Simulation summary

N12 predicts that monoclinic Cd3Zn2Se3Te2 (Cm) has a formation energy of -0.48 eV atom⁻¹.

LDA gives Na2PbSe2O8 (R-3m) a V/N of 13.0 Å3/atom.

PET-OMat-S (machine-learned potential) gives orthorhombic Rb2Ag2HfS4 (C222) a G_Hill of 7.69 GPa, a Young's modulus (Voigt–Reuss–Hill average) of 20.60 GPa, a VRH Poisson's ratio of 0.339, a longitudinal sound speed in the polycrystalline material of 2.654 km s⁻¹, an aggregate shear-wave velocity V_S of 1.310 km s⁻¹ and a Θ_D (elastic) of 143.3 K.

GGA-PBEsol gives tetragonal AgAlSnSe4 (I-4) (remark: doubtful) an average ε_∞ of 8.878 and a direction-averaged n(0) of 2.980.

r²SCAN gives calcite (calcium carbonate) (ε_biax = +0.75% in the (10-10) plane) a calculated E_g of 5.71 eV.

GGA-PBEsol gives monoclinic KAlTe2 (C2/c) a V/N of 35.4 Å3/atom.

r²SCAN predicts that orthorhombic In5AlSb6 (Pmm2) has a formation energy of -0.24 eV atom⁻¹.

TPSS predicts that orthorhombic Pb3STeSe (Cmcm) (remark: doubtful: it includes the strain energy of another functional's geometry) has a formation energy of -0.49 eV atom⁻¹.

HSE06+D3(BJ) predicts that monoclinic Sn2S3Te (Pm) has a formation energy of -0.46 eV atom⁻¹.

GGA-PBEsol gives monoclinic Ba6Te2S3Se (C2) an aggregate shear-wave velocity V_S of 2.119 km s⁻¹ and a Θ_D (elastic) of 213.2 K.

HSE06 predicts that SrTe (P63/mmc) (at 6 GPa) has a calculated minimum vertical band gap of 2.543 eV. Measurements on SrTe (Fm-3m) at ambient pressure find a smallest direct gap of 3.6 eV (optical spectroscopy).

r²SCAN predicts that tetragonal FrBa2F5 (I4/mmm) (remark: doubtful) has a directionally averaged hole effective mass (harmonic mean) of 3.948 m_e.

GGA-PBEsol gives hexagonal Ir2Cu3Al3 (P-62m) a C33 of 314.1 GPa, a C44 of 76.56 GPa, a VRH Poisson's ratio of 0.331, a longitudinal sound speed in the polycrystalline material of 5.049 km s⁻¹, an aggregate shear-wave velocity V_S of 2.537 km s⁻¹ and a Θ_D (elastic) of 354.3 K.

CHGNet 0.3.0 (machine-learned potential) gives Pb2TiNbO6 (P4/mmm) (+2% biaxial strain in the (001) plane, other dimensions held) an E(ε) − E(0) of 13.13 meV per atom and a mean in-plane stress (negative in compression) of 7.446 GPa.

PBEsol+U gives orthorhombic PrScPt2Zn (F222) a V/N of 20.0 Å3/atom.

GGA-PBEsol predicts that CaRhAl (P-62m) (remark: without LO-TO splitting) has a highest phonon wavenumber at q = 0 (without LO–TO splitting) of 330 cm^-1.

DD-r2SCANH gives rhombohedral sodium yttrium sulfide (R-3m) a calculated minimum vertical band gap of 4.758 eV.

LDA gives cubic perovskite barium metasilicate an effective mass of electrons of 0.27 m_e.

HSE06 gives tetragonal Ti2Ag (I4/mmm) (remark: without LO-TO splitting) a highest phonon wavenumber at q = 0 (without LO–TO splitting) of 307 cm^-1.

evGW0@r2SCAN gives tetradymite (Bi2Te2S) ([1-100], [0001] shear strain component = +3.38%) a calculated minimum vertical band gap of 0.731 eV. In experiments on unstrained Bi2Te2S (R-3m), the band gap is 0.22 eV (polycrystal, from the Seebeck coefficient against temperature).

rev-vdW-DF2 predicts that Ag7P (Fm-3m) (remark: doubtful) has an electronic DOS in a window of about ±0.2 eV centered on the Fermi energy of 0.290 states/eV per atom.

GGA-PBEsol gives cubic NaAg3TiSe4 (P-43m) a total (electronic + ionic) dielectric constant of 8.1.

PET-OMat-S (machine-learned potential) gives MoPt8 (I4/mmm) (remark: without LO-TO splitting) a highest phonon wavenumber at q = 0 (without LO–TO splitting) of 177 cm^-1.

PET-OMat-S (machine-learned potential) predicts that trigonal InAl3SbAs3 (P3m1) (ε_biax = -3% in the (10-10) plane) (remark: without LO-TO splitting) has a highest phonon wavenumber at q = 0 (without LO–TO splitting) of 373 cm^-1.